Compound, Space group, System, measured, Functional, Remark, Result
monoclinic CSi4, "Cm, monoclinic", "V_Si^× center (site 1 of 8), 30-atom cell, Si-rich", -, optB88-vdW, doubtful: it includes the strain energy of another functional's geometry, formation energy -0.41 eV
WMoN2, P-6m2, -, -, GGA-PBEsol, -, density of states within about 0.2 eV of the Fermi level 0.513 states/eV per atom; mean Fermi velocity 6.400 10⁵ m/s
tetragonal scandium tantalum oxide ScTaO4(100), "I-4m2, tetragonal", 5.9 Å film, -, HSE06, -, ionization energy 7.25 eV
NaTl, Fd-3m, "(001) surface, 5.8 Å film", -, PET-OMat-S (machine-learned potential), -, surface energy 0.31 J/m2
monoclinic S3SeW2, "Cm, monoclinic", -, -, PBE+D3(BJ), doubtful, mean electron effective mass 0.52 m_e
monoclinic gallium aluminum nitride GaAl2N3, "Cm, monoclinic", "Hg_Ga center (site 2 of 2), 1 in 6", -, GGA-PBE, -, lattice constant a 11.69 Å; lattice constant b 3.171 Å; lattice constant c 7.552 Å; mean distance from the doped site to its 4 nearest neighbours 2.222 Å; change in volume per atom 2.388 %
fcc Th, -, -, volume 32.86 Å³/atom (diffraction), r²SCAN, -, volume 32.0 Å³/atom
trigonal As2In3P(11-20), "P3m1, trigonal", 8.5 Å film, -, GGA-PBE, doubtful: it includes the strain energy of another functional's geometry, surface energy 0.46 J/m2
hexagonal titanium tantalum silicide TiTaSi2(010), "P-6m2, hexagonal", 5.8 Å film, -, r²SCAN, -, theoretical band gap 0.00 eV
rhombohedral cobalt nickel silicide CoNiSi4(11-20), "R-3m, rhombohedral", 5.7 Å film, -, r²SCAN, doubtful, density of states within about 0.2 eV of the Fermi level 0.520 states/eV per atom
rhombohedral B2NP, "R3m, rhombohedral", "Ga_B center (next to 1 N), 1 in 26", -, r²SCAN, -, lattice constant a 2.936 Å; lattice constant c 14.55 Å; mean distance from the doped site to its nearest neighbour 1.859 Å; change in volume per atom 2.896 %
HfSSe, P2/m, "sheet, 1 layer", -, PBE+D3(BJ), -, electron affinity 5.14 eV
monoclinic Bi3SbTe6, "Pm, monoclinic", "2D slab, 2 layers", -, PBE+D3(BJ), doubtful, electron affinity 4.41 eV
hexagonal AsPTa2(11-20), "P-6m2, hexagonal", 8.4 Å film, -, GGA-PBE, -, surface energy 2.20 J/m2
monoclinic CuGaSSe(010), "Cc, monoclinic", 7.8 Å film, -, r²SCAN, -, ionization energy 5.40 eV
NiAs-type TeZr(11-20), -, 7.4 Å film, -, GGA-PBEsol, -, surface energy 1.04 J/m2